[DFT (r2SCAN)] Cd2TeSe [Pmc2_1, orthorhombic]: volume = 32 Å³/atom
[DFT (r2SCAN)] ScYB4 [P6/mmm, hexagonal]: density of states within about 0.4 eV of the Fermi level = 0.286 states/eV per atom
[DFT (r2SCAN)] MnV3Zn2O8 [C2/m, monoclinic], neutral vanadium vacancy defect (Va_V) (site 1 of 2), 28-atom supercell, referenced to the pure elements: defect formation energy = 4.7 eV
[HSE12s] Nb2WSi6 [C222]: density of states within about 0.4 eV of the Fermi level = 0.228 states/eV per atom
[r2SCAN+D3(BJ)-ATM+SOC] Sc5Sb4S [I4/mmm] (remark: doubtful: it includes the strain energy of another functional's geometry): energy of formation = -1.3 eV/atom
[DFT-PBEsol] In3Sc9N2 [P-3m1, trigonal], zinc atom occupying an indium lattice site (Zn_In) (site 2 of 2), substituted fraction x = 1/6: density of states within about 0.4 eV of the Fermi level = 0.749 states/eV per atom
[DFT (r2SCAN)] ScY2Mg(1 1 0) slab [P4mm, tetragonal], 7.4 Å thick film: surface energy = 1.1 J/m2
[hybrid DFT (HSE06)] Al2Ga3PAs4 [Cm, monoclinic]: calculated band gap = 2.0 eV
[hybrid DFT (HSE06)] NiPd2(0 0 1) slab [Immm, orthorhombic], 12.2 Å thick film: work function = 4.2 eV
[PET-MAD-S 1.6 (machine-learned potential)] Zr2S [P-3m1]: volume = 20 Å³/atom
[r2SCAN+D3(BJ)] Bi3SbS2Se2Te2 [Cm]: calculated band gap = 0.3 eV
[PET-MAD-S 1.6 (machine-learned potential)] GaAl3S2Se4 [P1, triclinic]: shear modulus (Hill average) = 22.11 GPa, Young's modulus (Hill average) = 54.15 GPa, highest zone-centre vibration of the computed cell = 486.0 cm⁻¹, energy of mixing from Ga2SSe2 and Al2SSe2 in the Imm2 structure = 0.856 meV/atom, Poisson's ratio (Hill average) = 0.224, longitudinal speed of sound in a polycrystal = 4.143 km/s
[GFN1-xTB (tight binding)] MoNbS2Se2 [P-6m2, hexagonal], tungsten atom occupying a molybdenum lattice site (W_Mo), substituted fraction x = 1/4 (remark: doubtful: it relaxed to a cell whose proportions differ from the given one's by over 8%): density of states within about 0.4 eV of the Fermi level = 0.654 states/eV per atom
[optB88-vdW] MoZr2HfN4 [P3m1, trigonal]: density of states within about 0.4 eV of the Fermi level = 0.522 states/eV per atom
[GAM] Al6As5Sb [C222, orthorhombic], neutral arsenic vacancy defect (Vac_As) (site 2 of 3), simulation box of 24 atoms (remark: doubtful: the moment doesn't fit the electron count, so bands are partly filled on this k-mesh): net spin moment of the cell = 0.778 μB, largest spin moment on one atom = 0.059 μB
[hybrid DFT (HSE06)] PbAuNaSe2 [P2/c, monoclinic]: energy of formation = -0.7 eV/atom
[DFT (r2SCAN)] barium chromate [I4_1/a, tetragonal]: volume = 16 Å³/atom; vs observed: BaCrO4 (Pnma): volume = 15.38 Å³/atom (diffraction)
[PET-MAD-S 1.6 (machine-learned potential)] Be2LiNaP2 [P-3m1, trigonal], neutral sodium antisite on the lithium site (Na_Li), 54-atom supercell, referenced to the pure elements: defect formation energy = 0.4 eV
[vdW-DF3-opt2] HgCd4Te5(0 1 0) slab [Cm, monoclinic], 9.2 Å thick film: electron affinity = 4.3 eV
[hybrid DFT (HSE06)] chromium tetraboride [Pnnm, orthorhombic]: elastic Debye temperature = 1386 K
[r2SCAN+SOC] InPtMg(1 1 0) slab [I4mm, tetragonal], 14.7 Å thick film: density of states within about 0.2 eV of the Fermi level = 0.338 states/eV per atom
[PET-MAD-S 1.6 (machine-learned potential)] Ga2CuNi3Zr2 [P3m1, trigonal], lead atom occupying a gallium lattice site (Pb_Ga) (next to 3 Cu and 3 Ni), substituted fraction x = 1/8: substitution energy = 1.3 eV
[DFT-PBEsol] BeGeN2(0 1 0) slab [Pna2_1, orthorhombic], 14.8 Å thick film: electron affinity = 3.5 eV
[DFT-PBEsol] Al2Ni2Co [I4/mmm, tetragonal]: energy of formation = -0.5 eV/atom
[HISS] AlAu4Ba2Ge3 [P-4m2, tetragonal], strontium atom occupying a barium lattice site (Sr_Ba), with 25% strontium: density of states within about 0.4 eV of the Fermi level = 0.349 states/eV per atom
[r2SCAN+SOC] Ag4GeSb3Te8 [R-3m, rhombohedral], selenium atom occupying a tellurium lattice site (Se_Te) (next to 3 Ag and 3 Sb), substituted fraction x = 1/16 (remark: doubtful: it includes the strain energy of another functional's geometry): substitution energy = -0.2 eV
[DFT (r2SCAN)] aluminum antimonide(0 1 0) slab [Cm, monoclinic], 9.6 Å thick film: work function = 4.4 eV; vs observed: AlSb (zincblende, F-43m): work function = 4.86 eV
[MS-PBEl] Zn4Sc2MgCa [R-3m, rhombohedral], neutral calcium vacancy defect (Vac_Ca), 32-atom supercell, referenced to the pure elements (remark: doubtful: it includes the strain energy of another functional's geometry): defect formation energy = 1.0 eV
[DFT (LDA)] ScMgSe2 [P-3m1, trigonal], sulfur atom occupying a selenium lattice site (S_Se) (next to 3 Mg and 3 Sc), substituted fraction x = 1/18 (remark: doubtful: it includes the strain energy of another functional's geometry): substitution energy = -0.6 eV
[hybrid DFT (HSE06)] Hf5CN4 [C2/m], (110) surface, 12.1 Å film: density of states within about 0.2 eV of the Fermi level = 0.227 states/eV per atom
[DFT (r2SCAN)] MgScNiCu [F-43m], neutral Ni-on-Mg antisite, 32-atom cell, from the pure elements: defect formation energy = 0.6 eV
[r2SCAN+D3(BJ)-ATM] Ga2PdY3Mg3 [P31m, trigonal], lanthanum atom occupying an yttrium lattice site (La_Y), substituted fraction x = 1/9: density of states within about 0.4 eV of the Fermi level = 0.668 states/eV per atom